{"compound": "SnSrO3", "space_group": "Imma, No. 74", "system": "substitutional Se on the Sn site, on 1 of 6 sublattice sites", "method": "rev-vdW-DF2", "calculated largest Eg near the Fermi energy [eV]": 1.834, "calculated HOMO-LUMO energy gap ΔEHL [eV]": 1.834, "experiment": "undoped SnSrO3 (Pnma): band gap 4.1 eV"}